First-principles data

Ca3V2Si3O12 garnet was studied in harmonic phonons (r2SCAN+U, with PBEsol+U's Born charges), where its average phonon frequency (r2SCAN+U) equals 446 1/cm, its vibrational zero-point energy at the r2SCAN+U level equals 83.0 meV atom⁻¹, its one-dimensional root-mean-square displacement of oxygen at 0 K from r2SCAN+U equals 0.0525 Å, its O mean force constant ⟨F⟩ from r2SCAN+U equals 277 N/m, its one-dimensional root-mean-square displacement of oxygen at 298 K from r2SCAN+U equals 0.071 Å and its O phonon band center from r2SCAN+U equals 491 1/cm.

CuCo2S4 in Fd-3m was studied in DFT (r2SCAN), where its bulk elastic modulus equals 124 GPa.

orthorhombic lanthanum lutetium oxide was studied in DFT (r2SCAN), where its ρ_calc equals 8.21 g/cm^3, its ΔE vs. competing phases equals -12 meV atom⁻¹ and its atomisation energy per atom equals 7.14 eV/atom.

Cu2MgGeTe4 in I-42m, no. 121 was studied in DFT (r2SCAN), where its Debye sound velocity equals 2.23 km/s, its maximum speed of sound in any direction equals 4.09 km/s, its speed of the slowest acoustic mode in its slowest direction equals 1.59 km/s, its polycrystalline specific acoustic impedance ρv_L equals 20.6 MRayl and its minimum lattice thermal conductivity at 300 K (Cahill model) equals 0.45 W/m-K.

Within DFT (r2SCAN), Sr5Si2N6 in C2/c is found to have a Debye sound velocity of 3.38 km/s, a maximum speed of sound in any direction of 6.55 km/s, a speed of the slowest acoustic mode in its slowest direction of 2.36 km/s, a polycrystalline specific acoustic impedance ρv_L of 25.4 MRayl and a minimum lattice thermal conductivity at 300 K (Cahill model) of 0.90 W/m-K.

The (111) surface plane of La2InTe in Cmcm, no. 63 was studied in DFT (r2SCAN), where its vacuum work function equals 3.13 eV.

Within r2SCAN+rVV10, the (010) surface plane of SrPd2Bi2 in P21/m, no. 11 is found to have a surface energy of 0.80 J/m².

Within hybrid DFT (HSE06), CdAlSbSe in R3m is found to have a theoretical VBM–CBM gap of 1.03 eV.

Bi2Te4O11 in C2/c was studied in hybrid DFT (HSE06), where its formation energy per atom equals -1.03 eV/atom.

Within DFT (r2SCAN), Sr2RhGe in R3m is found to have a lowest principal value of ρ_e-ph at 300 K from the r2SCAN functional of 26.12 micro-ohm cm, a ratio of the largest to the smallest principal resistivity calculated with r2SCAN of 4.37, a phonon contribution to the resistivity at 77 K (Ziman formula, r2SCAN meta-GGA) of 7.22 micro-ohm cm, a temperature coefficient of the phonon-limited resistivity at 300 K in r2SCAN of 0.346 % per K, an electron transport lifetime τ_tr at 300 K (Drude model, r2SCAN) of 8.3 fs and an unscreened plasma frequency ω_p from the r²SCAN functional of 4.09 eV.

The (061) surface of Th3Cd2C in Cmmm was studied in DFT (r2SCAN), where its surface energy equals 1.06 J/m².

Within DFT (r2SCAN), YCo4B in P6/mmm, no. 191 (remark: the magnetic order is undecided) is found to have a highest magnetic moment on any atom of 1.97 μB, a μ_0M of 0.76 T and an absolute DOS spin polarization at E_F of 48 %. When YCo4B (P6/mmm) is measured, the ordered moment is 0.6 μB (powder, for Co, neutron diffraction) and the saturation moment per atom is 0.442 μB (CeCo4B type, 4.2 K).

Zr3In in P63/mmc, no. 194 was studied in DFT (r2SCAN), where its ρ_calc equals 7.18 g/cm^3, its ΔE vs. competing phases equals 24 meV atom⁻¹, its atomisation energy per atom equals 5.14 eV/atom and its density of states at the Fermi energy equals 0.66 per eV per atom.

The (121) surface plane of NiZn4 in I4/m, no. 87 (nonmagnetic calculation) was studied in DFT (r2SCAN), where its vacuum work function equals 4.67 eV.

HgZn3Te4 in I-42m, no. 121 (temperature: 300) was studied in DFT (r2SCAN), where its lattice contribution to the thermal conductivity at 300 K, maximized over direction (Boltzmann equation, r2SCAN functional) equals 2.87 W/m-K, its direction-averaged phonon thermal conductivity of the isotopically pure crystal at 300 K from the Boltzmann transport equation with r2SCAN equals 2.83 W/m-K, its 4ph scattering rate Γ_4ph normalised by the total rate for heat-carrying modes at 300 K (BTE with r2SCAN force constants) equals 22.5 %, its r2SCAN BTE mean free path Λ_50 at 50% thermal conductivity accumulation at 300 K equals 63.8 nm, its r2SCAN phonon thermal conductivity in the a direction at 300 K from Boltzmann transport theory equals 2.87 W/m-K and its b-axis κ_l at T = 300 K obtained by solving the BTE with the r²SCAN functional equals 2.87 W/m-K.

BaDyCuTe3 in Cmcm, no. 63 was studied in r2SCAN+rVV10, where its formation energy per atom equals -1.48 eV/atom.

ThTiO4 in I41/a was studied in hybrid DFT (HSE06), where its theoretical min. direct gap equals 5.62 eV, its theoretical E_g^SOC equals 5.47 eV, its ρ_calc equals 7.33 g/cm^3 and its ΔE vs. competing phases equals 23 meV atom⁻¹.

Within hybrid DFT (HSE06), Pr3ScO6 in R-3, no. 148 is found to have a formation energy per atom of -3.48 eV/atom.

CrV(P2O7)2 in P1, no. 1 was studied in r2SCAN+U (remark: the magnetic order is undecided), where its highest magnetic moment on any atom equals 2.41 μB, its μ_0M equals 0.14 T and its energy gain of the FM state over the most stable alternative spin configuration equals 1 meV per magnetic atom.

ScMg2Al in P4mm, no. 99 was studied in r2SCAN, at 300 K with vibrations, where its r2SCAN volume at 300 K including vibrational effects equals 21.34 Å³ per atom.

Ni3Cu13 in C2/m, no. 12 was studied in DFT (r2SCAN), where its formation energy per atom equals 0.01 eV/atom.

Within DFT (r2SCAN), LuFe4Al8 in I4/mmm, no. 139 is found to have a ρ_calc of 5.46 g/cm^3, a ΔE vs. competing phases of -30 meV atom⁻¹, an atomisation energy per atom of 4.35 eV/atom and a density of states at the Fermi energy of 0.45 per eV per atom.

Ta4MoMn in P4/mmm was studied in DFT (r2SCAN), where its average volume per atom equals 16.3 Å³ per atom.

Within r2SCAN+U, BiFeO4 in I41md, no. 109 is found to have a formation energy per atom of -1.26 eV/atom.

Within DFT (r2SCAN), silver pyrotungstate in P-1, no. 2 is found to have an average volume per atom of 13.7 Å³ per atom. In the lab, Ag2W2O7 (P-1) shows a volume of 13.88 Å³/atom (diffraction).

indium(II) sulfide in P63/mmc, no. 194 was studied in AMSET without the carriers' screening of phonons (r2SCAN's bands fitted to HSE06's, with spin-orbit coupling), where its n-type carrier mobility at 600 K computed with AMSET equals 128 cm2/V·s, its AMSET power factor at 600 K and optimal electron doping equals 5.2 μW/(cm K²), its S (AMSET, n_e = 10¹⁹ cm⁻³, T = 600 K) equals -186 uV/K, its maximum n-type thermoelectric figure of merit at 600 K for an assumed κ_L equals 0.25, its electron mobility μ_e at 600 K along the second-highest-mobility axis (AMSET) equals 116 cm2/V·s and its polar optical phonon scattering rate of electrons in the pure crystal at 600 K equals 65.4 per ps.

Within DFT (r2SCAN), cadmium diarsenide in I4122, no. 98 is found to have a shear modulus of 22 GPa and a Young's modulus E of 56 GPa.

Within hybrid DFT (HSE06), Mg2ZnO3 in P-3m1, no. 164 is found to have a formation energy per atom of -2.34 eV/atom.

Within DFT (r2SCAN), AgCd2AlS4 in I-4, no. 82 is found to have a lattice contribution to the thermal conductivity at 300 K, maximized over direction (Boltzmann equation, r2SCAN functional) of 1.84 W/m-K.

CuMg2GaTe4 in I-42m, no. 121 (temperature: 300, mass of: Te, mass: 79.0) was studied in Boltzmann equation in r2SCAN, with Te's mass set to 79, where its average lattice thermal conductivity at 300 K (BTE, r2SCAN) with the atomic mass of one element changed equals 6.56 W/m-K, its lattice thermal conductivity along the most conductive direction at 300 K (BTE, r2SCAN, atomic mass of one element changed) equals 6.87 W/m-K, its smallest principal component of the lattice thermal conductivity tensor at 300 K from the Boltzmann transport equation with r²SCAN and a modified mass for one element equals 5.94 W/m-K, its ratio of maximum to minimum directional lattice thermal conductivity at 300 K from the Boltzmann transport equation with r2SCAN and an altered atomic mass for one element equals 1.16, its orientationally averaged lattice thermal conductivity κ_l at 300 K with monoisotopic elements and mass substitution on one species (Peierls–Boltzmann equation, r2SCAN) equals 6.69 W/m-K and its mean relative phonon linewidth at 300 K (BTE, r2SCAN, one element's mass changed) equals 1.20 %.

MgBeS2 in I-42d, no. 122 was studied in r2SCAN+rVV10, where its shear modulus equals 36 GPa and its Young's modulus E equals 92 GPa.

TaMo2 in I4/mmm, no. 139 was studied in the bands' velocities (r2SCAN, with PBEsol's spin-orbit correction), where its plasma frequency (r2SCAN, with any SOC correction) equals 6.75 eV.